DFT results

SrCaMnTiO6 in P4mm; r2SCAN+U shifted to the HSE06 gap; refractive index at 589 nm (across c): 2.62; refractive index at 589 nm (along c): 2.46
K2MgThTe4 in P2/m; r2SCAN+rVV10 shifted to the HSE06 gap; refractive index at 589 nm (perpendicular to the ab plane): 2.61; refractive index at 589 nm (along a): 2.94; refractive index at 589 nm (along b): 2.95
BaMnV2O8 in C2/m; r2SCAN+U shifted to the HSE06 gap; refractive index at 589 nm (at 19° from a): 2.15; refractive index at 589 nm (along b): 2.19; refractive index at 589 nm (at 23° from c): 2.20
V3O5 in P-1; r2SCAN+U shifted to the HSE06 gap; refractive index at 589 nm (at 22° from b): 3.02; refractive index at 589 nm (at 29° from c): 3.13; refractive index at 589 nm (at 57° from a): 3.74
2H-tungsten(IV) selenide; r2SCAN+rVV10 shifted to the HSE06 gap; refractive index at 589 nm (across c): 4.75; refractive index at 589 nm (along c): 3.23 [expt.: refractive index = 3.99 (at 1550 nm, in the basal plane, spectroscopic ellipsometry), refractive index = 4.5]
SrY2GeN4 in Cmcm; r2SCAN shifted to the HSE06 gap; refractive index at 589 nm (along a): 2.61; refractive index at 589 nm (along b): 2.59; refractive index at 589 nm (along c): 2.50
Rb3Ge2Br5Cl2 in I4/mmm; r2SCAN+rVV10 shifted to the HSE06 gap; refractive index at 589 nm (across c): 2.80; refractive index at 589 nm (along c): 2.15
SiAsS in P-1; r2SCAN+rVV10 shifted to the HSE06 gap; refractive index at 589 nm (nearly perpendicular to the ab plane): 2.61; refractive index at 589 nm (at 7° from b): 2.91; refractive index at 589 nm (at 10° from a): 3.07
Rb2CeU3O12 in R-3m; r2SCAN shifted to the HSE06 gap+SOC; refractive index at 589 nm (across c): 2.03; refractive index at 589 nm (along c): 2.05
Tl10Hg3Cl16 in I4/m; r2SCAN+rVV10 shifted to the HSE06 gap; refractive index at 589 nm (across c): 2.22; refractive index at 589 nm (along c): 2.24
RbAgCO3 in Ibca; r2SCAN shifted to the HSE06 gap; refractive index at 589 nm (along a): 1.79; refractive index at 589 nm (along b): 1.81; refractive index at 589 nm (along c): 1.86
Sr2UO5 in P2_1/c; r2SCAN shifted to the HSE06 gap+SOC; refractive index at 589 nm (at 7° from a): 1.89; refractive index at 589 nm (along b): 1.97; refractive index at 589 nm (nearly perpendicular to the ab plane): 1.98